Computed values

SrBi2Ta2O9 (I4/mmm)
functional: r2SCAN+rVV10
V/N: 13 Å³ per atom
measured: volume = 13.85 Å³/atom (diffraction)

W8Ti (I4/mmm)
functional: r2SCAN
a* − b*: 0.7

Cu5O2(PO4)2 (P-1)
functional: r2SCAN+U
calculated Kane parameter Ep for the transition across the lowest direct bandgap: 0.01 eV
calculated blueshift of the optical absorption onset from the electronic band gap: 0.15 eV
birefringence value (Δn) at λ = 589 nm: 0.271
index of refraction at 589 nm: 2.30

GaAcO3 (Pm-3m)
functional: G0W0 from r2SCAN, with spin-orbit coupling where it matters, averaged at 300 K, over all directions
average effective mass of holes in one-shot GW: 1.51 m₀

Mn6AlSi (C2/m)
functional: r2SCAN
modulus of elasticity in shear: 66 GPa
modulus of elasticity: 160 GPa

LaTlSn2 (P4/mmm)
functional: r2SCAN+rVV10
net magnetic moment μ: 0.0 Bohr magnetons per atom

(100) AlFe2Sc6 surface (Immm)
functional: r2SCAN
surface formation energy: 1.4 J/m^2

SnRb4O4 (P-1)
functional: r2SCAN
enthalpy of formation: -1.6 eV per atom

(211) Cu3Au-type Zn3Ti surface
functional: r2SCAN
surface formation energy: 1.7 J/m^2

TaTiCaNaO6 (Pc)
functional: r2SCANh, of the electrons alone, at long wavelengths
optical birefringence: 0.037
optical refractive index: 2.191

Li2BeGeSe4 (I-4)
functional: r2SCAN
density: 3.95 g/cc
formation energy with respect to competing phases: -14 meV per atom
cohesive energy Ec: 3.55 eV per atom

K2NiF4-type calcium orthogermanate
functional: HSE06, on the structure from r2SCAN0
ion-clamped dielectric constant from the HSE06 hybrid functional: 3.49

Ag2CdSnTe4 (I-4), temperature: 600, bands: hse06, carriers: electrons, doping: 19
functional: strained cells' levels (r2SCAN, without spin-orbit coupling)
deformation potential constant E1 for electrons: 4.7 eV

Ti2Sc2O7 (C2/m)
functional: evGW0 from r2SCAN
smallest direct gap from eigenvalue self-consistent GW0: 6.68 eV

Sn2SiSe6 (C2/c)
functional: strained cells' levels (r2SCAN, without spin-orbit coupling)
hole deformation potential: 1.4 eV

BaSrCeZrO6 (P21)
functional: r2SCAN
density: 5.93 g/cc
formation energy with respect to competing phases: 33 meV per atom
cohesive energy Ec: 6.54 eV per atom

(213) Cu2CaSi2 surface (I4/mmm)
functional: PBEsol
surface formation energy: 1.4 J/m^2

(01-18) Rh4MgTm3 surface (R-3m)
functional: r2SCAN
WF: 3.8 eV

ReNbTaB4 (Imm2)
functional: r2SCAN, with independent particles
film extinction coefficient at 365 nm: 2.47
Re(ñ) of the film at 365 nm: 2.56

(310) InCd11 surface (I41/amd)
functional: r2SCAN
remark: perhaps lowered by a distortion
surface formation energy: 0.5 J/m^2

Mn6Fe2Co (Amm2), (010) surface
functional: r2SCAN
WF: 4.4 eV

lithium hafnate (Cmmm)
functional: r2SCAN
K0: 134 GPa

HgCu2SiSeS3 (Cm)
functional: r2SCAN+rVV10
calculated band gap Eg: 0.6 eV

monoclinic bismuth scandate
functional: strained cells' stresses (r2SCAN+rVV10)
longitudinal elastic constant cl (input to AMSET): 189 GPa

NiNbO3 (P-1)
functional: Boltzmann equation in r2SCAN+U
remark: without scattering by spins
lattice thermal conductivity anisotropy κ_max/κ_min at room temperature (r2SCAN+U, BTE): 1.18
κ_lat along the lowest-conductivity axis (T = 300 K, BTE, r²SCAN+U): 8.87 W/mK
r2SCAN+U BTE lattice thermal conductivity κ_lat at room temperature, averaged over x, y and z: 9.88 W/mK

Mg2RuSn (P63/mmc)
functional: r2SCAN
K0: 91 GPa

Tm2Te4O11 (C2/c), gap: own, wavelength: 589, thickness: 500
functional: r2SCAN with independent particles and r2SCANh's gap, where absorption reaches 1 per μm
remark: by direct transitions alone, 0.10 eV above the indirect gap
threshold energy hν for an absorption coefficient of 1 per micron: 4.68 eV

CuNa2As (Cmcm)
functional: r2SCAN
K0: 34 GPa

perovskite URbO3
functional: r2SCAN+U
maximum local magnetic moment: 0.94 μ_B
saturation magnetization: 0.00 T
energetic preference for ferromagnetism over the lowest-lying alternative ordering: -16 meV per magnetic atom
measured: ordered moment = 0.2 μB (for U, low-temperature neutron powder diffraction)

corundum-type indium oxide
functional: r2SCAN+U
four-phonon contribution to the total scattering rate of heat-carrying phonons at room temperature (BTE, r2SCAN+U): 4.2 %

ZrTiAs2 (P-3m1)
functional: r2SCAN, with independent particles
film extinction coefficient at 365 nm: 2.19
Re(ñ) of the film at 365 nm: 2.79

Ag2Au3Zn3 (P4mm)
functional: r2SCAN
modulus of elasticity in shear: 21 GPa
modulus of elasticity: 61 GPa